CuPd3Au2Sn8 (space group Pm) by r2SCAN => ρ 9.402 g/cm^3, ⟨d_NN⟩ 2.729 Å, cell length a 7.606 Å, cell length b 4.350 Å, c 9.552 Å, cell angle beta (conventional cell) 105.2 °
TaSrH7 (space group P21/m, no. 11), P = 6 GPa by LMBJ (remark: doubtful) => CBM effective mass 2.12 mₑ
CdLa2O4 (space group Cmce, no. 64) by PBEsol => ΔH_f -2.66 eV per atom
Pd4Pt2Cu2Fe (space group Imm2, no. 44) by LDA => density of electronic states g(E) within roughly 0.2 eV on either side of the Fermi level 0.676 states/eV per atom, spin polarization around the Fermi energy -15.50 %, maximum atom-resolved spin moment 3.039 Bohr magnetons
CuAg2BaF8 (space group I-4, no. 82), P = 5 GPa by vdW-DF-C09 (remark: doubtful: the run may have ended in a false, metastable or unconverged electronic or spin state) => net spin moment 0.00 μB/atom
CrFCl2 (space group Immm, no. 71) by r2SCAN+rVV10 => cell length a 3.379 Å, cell length b 3.834 Å, c 11.51 Å, ρ 3.161 g/cm^3, ⟨d_NN⟩ 2.128 Å, min. Cr–1NN distance 1.917 Å
C2H6Cl5SeTa (space group Cmc21), at 0.5 GPa by rev-vdW-DF2 => computed electronic band gap 2.25 eV
BaGe3Te4 (space group Pm, no. 6), ε_biax = +1.5% in the (100) plane by HSE06 => computed electronic band gap 0.89 eV
SnTiSe (space group P4/nmm, no. 129) by r2SCAN => ΔH_f -0.58 eV per atom
LiH3O2 (space group C2/m, no. 12) by LDA => volume per atom 6.7 Å³ per atom; vs measured: volume 7.59 Å³/atom (diffraction)
SnTe3 (space group Cmcm, no. 63) by HSE06 => density of electronic states g(E) within roughly 0.2 eV on either side of the Fermi level 0.497 states/eV per atom
SRO (space group P63mc, no. 186), P = 15 GPa by WC => density of electronic states g(E) within roughly 0.2 eV on either side of the Fermi level 0.678 states/eV per atom
Zr4CrMn3 (space group P4/mmm), on the lattice of Mo4CrMn3 by PBEsol => density of electronic states g(E) within roughly 0.2 eV on either side of the Fermi level 1.103 states/eV per atom
Pt3AuSn8 (space group R-3), at 4.5 GPa by r2SCAN => volume per atom 22.9 Å³ per atom
tantala (space group Pmmn, no. 59), uniaxially strained by +0.5% along [100] by PBEsol => volume per atom 13.9 Å³ per atom; vs measured: unstrained Ta2O5 (Pmmm): volume 12.73 Å³/atom (diffraction)
Gd2BaSe3 (space group C2/m, no. 12), ε_biax = +0.8% in the (100) plane by MACE-MPA-0 (machine-learned potential) => volume per atom 28.7 Å³ per atom
Hg4CdMg2Te7 (space group R3m, no. 160) by AM05 => computed electronic band gap 0.18 eV
InAuGeSe4 (space group I-4, no. 82) by WC => bulk modulus B_0 39 GPa
Bi2Si3O9 (space group P63/m, no. 176), uniaxially strained by +1.2% along [1-100] by PBEsol => volume per atom 13.8 Å³ per atom
Pb2SnSr3Ba3Ge3 (space group C2, no. 5) by GAM => ΔH_f -0.23 eV per atom
ZrHf5C2P2 (space group Amm2, no. 38), +3% biaxial strain in (100), no Poisson relaxation by HSE06 => density of electronic states g(E) within roughly 0.2 eV on either side of the Fermi level 0.317 states/eV per atom, total energy per atom referenced to zero strain 34.46 meV per atom, direction-averaged in-plane stress σ_ip (positive for tension) 10.75 GPa
ReVMo2S8 (space group Imm2, no. 44), ε_biax = -2.4% in the (010) plane by r2SCAN+D3(BJ) => volume per atom 16.8 Å³ per atom
LiCoCl3 (space group Cmc21), spins alternating (001) planes by rev-vdW-DF2 => net spin moment 0.00 μB/atom
Ca3SrO4 (space group Pm-3m, no. 221) by SevenNet-l3i5 (machine-learned potential) => bulk modulus B_0 98 GPa
Nb4Zn3 (space group P6/mmm), on the lattice of Nb4Al3 by LDA (VWN) (remark: doubtful) => density of electronic states g(E) within roughly 0.2 eV on either side of the Fermi level 0.670 states/eV per atom
Zn2HgCdS4 (space group Ama2, no. 40) by r2SCAN => volume per atom 22.5 Å³ per atom
Ni2PdFe2Mn (space group P4mm, no. 99) by MACE-MPA-0 (machine-learned potential) (remark: without LO-TO splitting) => highest-frequency Γ mode without LO–TO splitting 234 1/cm
Mn6BGe2 (space group P-62m), +1.5% uniaxial strain along [11-20] by PBEsol => volume per atom 11.2 Å³ per atom
SnInTe (space group R-3m, no. 166) by rev-vdW-DF2 => ΔH_f -0.19 eV per atom
Al2GaInAu4S8 (space group Amm2, no. 38) by LDA => computed electronic band gap 0.00 eV
MgHg5SeTe5 (space group P3m1) by HSE06 (remark: doubtful: it includes the strain energy of another functional's geometry) => ΔH_f -0.43 eV per atom
rubidium bromide (space group R3m, no. 160), keeping the RbCl lattice by PBEsol => directional harmonic mean hole mass ⟨1/m_h*⟩⁻¹ 1.111 mₑ